r2SCAN gives Fe4 Si6 Sr1 (No. 121) a volume of 14.5 Å³/atom.
r2SCAN gives Cu1 P1 Zr1 (No. 129) a volume of 14.9 Å³/atom.
r2SCAN predicts that Ag3 Cu1 Sr3 (No. 12) has a volume of 28.5 Å³/atom.
r2SCAN predicts that Cu2 Mg1 O8 P2 (No. 5) has a volume of 10.9 Å³/atom.
Experimentally, C18H6Ca3O12 (R-3) has a volume of 11.47 Å³/atom (190 K, diffraction). r2SCAN+rVV10 predicts that C18H6Ca3O12 (R-3) has a volume of 11.2 Å³/atom.
r2SCAN+U+rVV10 gives Cs2CoBr4Cl2 (Immm) a volume of 30.4 Å³/atom.
r2SCAN+rVV10 gives Cl12 Rb4 Sb1 Sc1 (No. 123) a volume of 27.8 Å³/atom.
r2SCAN+rVV10 gives Cl6 Hg2 In2 Zr1 (No. 12) a volume of 29.1 Å³/atom.
Experiment gives Cr1 O4 Sr2 (Pna21) a volume of 14.80 Å³/atom (diffraction). r2SCAN+U gives Cr1 O4 Sr2 (No. 11) a volume of 15.2 Å³/atom.
r2SCAN gives Y3PtAg2 (P-3m1) a volume of 22.7 Å³/atom.
r2SCAN gives Ni3 Rh2 (No. 139) a volume of 12.1 Å³/atom.
r2SCAN+rVV10 predicts that Cs4 Pu1 S4 (No. 121) has a volume of 39.3 Å³/atom.
r2SCAN predicts that Zr6Os7Ga16 (Fm-3m) has a volume of 16.3 Å³/atom.
r2SCAN+U gives Ag3 Cl2 Co1 F6 (No. 2) a volume of 15.8 Å³/atom.
r2SCAN predicts that Ba3 La2 N6 U1 (No. 12) has a volume of 19.2 Å³/atom.
r2SCAN+rVV10 predicts that Ba1 Sn2 Te4 (No. 97) has a volume of 37.7 Å³/atom.
r2SCAN gives In2 La1 Pd4 Y1 (No. 187) a volume of 21.1 Å³/atom.
r2SCAN+U predicts that ZnFeSnO4 (P4122) has a volume of 11.8 Å³/atom.
r2SCAN+U gives C1 K3 Ni1 O7 P1 (No. 59) a volume of 13.6 Å³/atom.
r2SCAN gives As1 Au1 Ba6 (No. 163) a volume of 54.5 Å³/atom.
r2SCAN gives C4 La3 Ru1 (No. 12) a volume of 17.8 Å³/atom.
r2SCAN gives Lu4NiGa12 (Im-3m) a volume of 17.4 Å³/atom.
r2SCAN+rVV10 predicts that Bi1 Fr1 Li2 (No. 59) has a volume of 33.8 Å³/atom.
r2SCAN gives Ag2 Al1 In1 Sr1 (No. 44) a volume of 23.9 Å³/atom.